In the lab, undoped B2O3 (α, hexagonal, P3121) shows a band gap of 9.0 eV.
Task: estimate the HSE06@PBE result for a neutral oxygen monovacancy (V_{O}) (site 2 of 2) in alpha-B₂O₃ (P3₁21, trigonal) (supercell of 45 atoms).
Answer: calculated widest gap near the Fermi level 6.944 eV and calculated gap between filled and empty levels 6.944 eV

Q: What does LDA give for a neutral nitrogen interstitial (Nᵢ) in ScGaAl₂N₄ (Pm, monoclinic) (supercell of 32 atoms)?
A: The calculated widest gap near the Fermi level is 1.805 eV and the calculated gap between filled and empty levels is 0.302 eV.

Q: What does LDA give for CdHgSTe (R3m)?
A: The calculated widest gap near the Fermi level is 0.292 eV and the calculated gap between filled and empty levels is 0.000 eV.

Task: estimate the PBEsol result for hafnium-site scandium (Sc_{Hf}) in SrPbHf₂O₆ (I4̄2m, tetragonal) (site fraction 1/8).
Answer: calculated widest gap near the Fermi level 3.348 eV and calculated gap between filled and empty levels 0.000 eV

In the lab, undoped Si3N4 (amorphous) shows a band gap of 5.0 eV (stoichiometric).
Q: What does PBEsol give for nitrogen-site carbon (C_{N}) (site 2 of 2) in β-Si₃N₄ (site fraction 1/16)?
A: The calculated widest gap near the Fermi level is 3.021 eV and the calculated gap between filled and empty levels is 0.385 eV.

Task: estimate the HSE06 result for a neutral hydrogen monovacancy (V_{H}) (site 2 of 2) in LiHS (Pcca, orthorhombic) (supercell of 48 atoms).
Answer: calculated widest gap near the Fermi level 3.104 eV, calculated gap between filled and empty levels 1.565 eV, net spin moment of the cell 1 μB and largest spin moment on one atom 0.510 μB

Task: estimate the HSE06 result for a neutral gallium monovacancy (V_{Ga}) (site 1 of 3) in InGa₃S₄ (P3m1, trigonal) (supercell of 32 atoms).
Answer: calculated widest gap near the Fermi level 1.112 eV

Task: estimate the r2SCAN+D3(BJ) result for gallium-site zinc (Zn_{Ga}) in KGaF₄ (I4̄m2, tetragonal) (site fraction 1/5).
Answer: calculated widest gap near the Fermi level 5.183 eV and calculated gap between filled and empty levels 0.842 eV

Task: estimate the PBE result for GaAl2P2As (P1).
Answer: calculated widest gap near the Fermi level 1.577 eV and calculated gap between filled and empty levels 1.577 eV

Task: estimate the HSE06@PBE result for a neutral oxygen monovacancy (V_{O}) (site 4 of 4) in SiGe₃O₈ (C2, monoclinic) (supercell of 24 atoms).
Answer: calculated widest gap near the Fermi level 5.544 eV and calculated gap between filled and empty levels 5.544 eV

Q: What does HSE06@PBE give for Na6S5O (P31m)?
A: The calculated widest gap near the Fermi level is 2.134 eV and the calculated gap between filled and empty levels is 2.134 eV.

Experiment gives undoped ScCuS2 (P3m1) a band gap of 1.8 eV (optical absorption).
Task: estimate the PBEsol result for a neutral Cu vacancy in ScCuS2 (P3m1) (36-atom cell).
Answer: calculated widest gap near the Fermi level 1.018 eV and calculated gap between filled and empty levels 0.000 eV